Simulation summary

compound & space group & case & theory & remark & result & lab value \\
\hline
Na$_3$MoO$_3$F$_3$ & No. 146 & - & LDA+U & - & mean electronic dielectric constant ε$_∞$ 2.563; static refractive index n(0) averaged over directions 1.601; optical anisotropy Δn (n$_e$ − n$_o$) -0.093 & - \\
In3CrNi2O6 & C2/m & - & HSE06 hybrid DFT & - & formation energy -1.21 eV atom⁻¹ & - \\
AlGa$_3$CO$_4$ & No. 9 & - & SevenNet-0+D3(BJ) (machine-learned potential) & - & Hill shear modulus 43.26 GPa; VRH Young's modulus 115.1 GPa; ω$_{max}$(Γ) of the simulation cell 811.1 1/cm; alloy formation enthalpy from the Cmc21 parent compounds Al$_4$CO$_4$ and Ga$_4$CO$_4$ 1.792 meV/atom; ν (Hill average) 0.331; longitudinal sound velocity v$_l$ (polycrystalline) 6.344 km/s & - \\
LaY$_4$Si$_2$O$_{12}$ & No. 12 & - & SevenNet-0 (machine-learned potential) & - & compression modulus 154 GPa & - \\
IrRh3 & Pm-3m & - & r2SCAN meta-GGA & - & DOS within ~0.2 eV of E$_F$ 1.216 states/eV per atom; mean carrier speed at the Fermi energy 5.106 10⁵ m/s; orientationally averaged unscreened plasma frequency 9.581 eV; direction-averaged ρλ 3.607 10⁻¹⁶ Ω m² & - \\
Ga$_3$PSb$_2$ & No. 156 & - & PET-OMat-S+D3(BJ) (machine-learned potential) & - & wavenumber of the lowest-lying optical phonon at the Brillouin zone centre (negative if imaginary) 28.16 1/cm & - \\
RbCu$_2$VS$_4$ & No. 40 & - & HSE06 hybrid DFT & - & theoretical E$_{gap}$ 2.19 eV & band gap 1.45 eV (optical measurement) \\
Ba$_2$SeH$_2$ & No. 139 & - & r2SCAN-L & - & electron effective mass 0.52 m0 & - \\
YZrCu$_2$Sn$_2$ & No. 187 & - & HSE06 hybrid DFT & - & wavenumber of the lowest-lying optical phonon at the Brillouin zone centre (negative if imaginary) 93.82 1/cm & - \\
MnFeNiGa & F-43m & at 2.5 GPa & DFT (PBEsol) & - & DOS within ~0.2 eV of E$_F$ 0.620 states/eV per atom; mean carrier speed at the Fermi energy 1.604 10⁵ m/s; spin polarization near E$_F$ 83.08 %; largest on-site spin moment 2.699 Bohr magnetons & - \\
1T-tin diselenide & - & +1.5% [11$\bar{2}$0]/[1$\bar{1}$00] shear strain & rVV10 & without LO-TO splitting & highest optical phonon frequency at Γ 221 1/cm & - \\
ordered Si$_{0.5}$Ge$_{0.125}$Sn$_{0.375}$ & No. 160 & (0001) plane strained biaxially by -2% & PET-OMAD-S (machine-learned potential) & without LO-TO splitting & highest optical phonon frequency at Γ 447 1/cm & - \\
beta-tin & No. 141 & uniaxially strained by -3.6% along [100], zero transverse strain & HSE06 hybrid DFT & - & wavenumber of the lowest-lying optical phonon at the Brillouin zone centre (negative if imaginary) 50.22 1/cm & - \\
Ti2Ru2CN & Imm2 & - & DFT (PBEsol) & without LO-TO splitting & highest optical phonon frequency at Γ 711 1/cm & - \\
NbPd$_2$ & No. 71 & -3% biaxial strain in (100), no Poisson relaxation & rVV10 & - & DOS within ~0.2 eV of E$_F$ 0.619 states/eV per atom; mean carrier speed at the Fermi energy 5.124 10⁵ m/s; strain energy per atom 45.24 meV/atom; average in-plane stress (σ$_{xx}$ + σ$_{yy}$)/2 (tensile > 0) -15.82 GPa & - \\
Sr4SbBiO & I4mm & - & r2SCAN meta-GGA & - & volumetric mass density 5.273 g cm⁻³; mean nearest-neighbour distance 2.883 angstrom; unit-cell parameter a 4.986 angstrom; lattice constant c 17.66 angstrom; d$_{avg}$ (Sr site to first-shell neighbours) 3.062 angstrom & - \\